Task: estimate the DFT-HSE06 result for Cs5CuAs2 [R-3m].
Answer: calculated energy band gap 1.39 eV

Task: estimate the DFT-PBEsol result for alpha-Zn2V2O7.
Answer: lowest zone-center optical phonon frequency (negative if imaginary) 72.23 cm⁻¹, one-third of the trace of the high-frequency dielectric tensor 4.476 and n∞ (orientational average) 2.116

Q: What does DFT-PBEsol give for AlSe [Immm]?
A: The density of states within about 0.4 eV of the Fermi energy is 0.410 states/eV per atom and the maximum zone-centre phonon frequency ω_max of the modelled cell is 303.3 cm⁻¹.

Task: estimate the sX-LDA result for ordered Sr0.75Ba0.25S [Cmmm].
Answer: calculated energy band gap 2.81 eV

Task: estimate the DFT-HSE06 result for ordered Ca3In0.5Ga0.5O [Fm-3m] (at 4 GPa).
Answer: cell volume per atom 21.2 Å³/atom

Q: What does optB88-vdW give for Sc2Y [I4/mmm]?
A: The cell volume per atom is 26.6 Å³/atom.

Q: What does HSEsol give for Y3Bi5O4 [C2]?
A: The cell volume per atom is 23.6 Å³/atom.

Q: What does DFT (LDA) give for CdZn2SeTe2 [P2] (+1.2% uniaxial strain along [010])?
A: The lowest zone-center optical phonon frequency (negative if imaginary) is 18.79 cm⁻¹.

Task: estimate the MEAM (force field) result for CsCl-type CoFe (-2.4% biaxial strain in the (110) plane).
Answer: lowest zone-center optical phonon frequency (negative if imaginary) 275.6 cm⁻¹

Task: estimate the DFT-r2SCAN result for ordered Ga0.25Al0.25In0.5Sb [Cm].
Answer: calculated smallest direct gap 0.369 eV

Q: What does DFT (LDA) give for ordered Mg0.75Zn0.25SiAs2 [P1]?
A: The average electron effective mass is 0.12 m0.

Task: estimate the DFT-HSE06 result for Hf2RhZn [P4/mmm].
Answer: density of states within about 0.2 eV of the Fermi energy 0.438 states/eV per atom and Fermi velocity averaged over the Fermi surface 5.234 10⁵ m/s

Task: estimate the DFT-r2SCAN result for LaNaOS [P4/nmm].
Answer: density ρ 4.382 g cm⁻³, average nearest-neighbor distance 2.555 Å, lattice constant a 4.110 Å, lattice parameter c 9.420 Å and ⟨dNN⟩ (S site, 4-fold coordination) 2.728 Å

Q: What does DFT-r2SCAN give for Ba2GaSbO6 [Fm-3m]?
A: The cell volume per atom is 13.1 Å³/atom.

In experiments on CdAl2Se4 (I-4), the volume is 25.20 Å³/atom (diffraction).
Q: What does DFT-r2SCAN give for CdAl2Se4 [Cccm]?
A: The cell volume per atom is 24.4 Å³/atom.

Task: estimate the DFT-r2SCAN result for Sn3Ge2SiN8 [R3m] (at 1.5 GPa).
Answer: ΔV/V0 -0.664 %

Task: estimate the DFT-PBEsol result for Ta2RuAl3 [P63/mmc].
Answer: formation energy per atom -0.42 eV/atom

Q: What does r2SCAN+rVV10 give for A15 Mo3Si (remark: doubtful)?
A: The density of states within about 0.2 eV of the Fermi energy is 0.466 states/eV per atom.

Task: estimate the HSE12 result for Nb2Co [I4/mcm].
Answer: cell volume per atom 15.1 Å³/atom

Task: estimate the DFT-r2SCAN result for AuCd2GaTe4 [I-42m].
Answer: formation energy per atom -0.40 eV/atom

Q: What does r2SCAN+D3(BJ)-ATM give for Cs2K2AgAuSb2 [P-1] (remark: doubtful: it includes the strain energy of another functional's geometry)?
A: The energy of mixing ΔE_mix (reference states: CsKAgSb and CsKAuSb, both in space group P21/m) is -0.479 meV/atom.

Task: estimate the DFT (LDA) result for Co3PtNi2 [P3m1].
Answer: net magnetic moment μ 1.10 μB per atom

Task: estimate the G0W0+BSE result for NaHClF [Pmn21].
Answer: Eb (lowest direct exciton) 1.157 eV, optical gap (lowest bright exciton) 7.441 eV and index of refraction at 589 nm (excitons included) 1.520

Task: estimate the HSE06+D3 result for N3Cl [Cmc21] (at 8 GPa).
Answer: calculated energy band gap 3.32 eV

Task: estimate the DFT (LDA) result for CuZn2GaTe4 [I-42m] (on the lattice of CuCd2GaTe4).
Answer: calculated smallest direct gap 0.279 eV

Q: What does r2SCAN+rVV10 give for BeHg2Te3 [P3m1]?
A: The calculated energy band gap is 0.25 eV.

Experiment gives unstrained ZnO (P63mc) a band gap of 3.2 eV (bulk).
Task: estimate the WC result for wurtzite ZnO [P63mc] (-3% biaxial strain in the (10-10) plane).
Answer: calculated smallest direct gap 0.690 eV

Task: estimate the PET-OMat-S (machine-learned potential) result for B4P2AsSb [P3m1].
Answer: lowest zone-center optical phonon frequency (negative if imaginary) 96.19 cm⁻¹

Task: estimate the PBEsol+DMFT result for TiZrAg [I4mm].
Answer: maximum long-time d-shell magnetic moment in the paramagnetic phase 0.136 μB, largest unscreened (instantaneous) d-shell local moment 1.663 μB and quasiparticle mass enhancement 1.113

Q: What does rev-vdW-DF2 give for Na2YBiO4 [P2/m]?
A: The directional harmonic mean hole mass ⟨1/mh*⟩⁻¹ is 1.045 m0.

Q: What does DFT-PBEsol give for Pt5CdP [P4/mmm]?
A: The formation energy per atom is -0.37 eV/atom.

Task: estimate the DFT-r2SCAN result for δ-AuSn [P63/mmc] (+2.4% biaxial strain in the (0001) plane, other dimensions held).
Answer: average nearest-neighbor distance 2.861 Å, minimum distance from Au to its nearest neighbors 2.791 Å and maximum distance from Au to its first-shell neighbors 2.930 Å